Computed values

HSE gives epsilon-FeSi-type nickel monosilicide a cell volume per atom of 11.1 Å3/atom. In the lab, NiSi (Pnma) shows a volume of 12.15 Å³/atom (diffraction).

GGA-PBEsol predicts that trigonal TiSiC2 in P3m1 has a c13 of 135.8 GPa, a c33 of 192.0 GPa, a c44 of 70.87 GPa, a Poisson's ratio (Voigt–Reuss–Hill average) of 0.311, an aggregate compressional wave velocity VP of 8.868 km s⁻¹ and a transverse acoustic velocity vT in polycrystalline form of 4.646 km s⁻¹.

GGA-PBEsol predicts that orthorhombic CaCd2PdPt in Cmcm (in the CaMg2PdPt lattice) has a theoretical band gap Eg of 0.00 eV.

PET-OMAD-S (machine-learned potential) predicts that cubic CaSn3Se4 in Pm-3m has a highest phonon frequency at q = 0 for the cell used in the calculation of 174.3 cm-1 and a mixing enthalpy with respect to Fm-3m SnSe and Fm-3m CaSe of -0.199 meV/atom.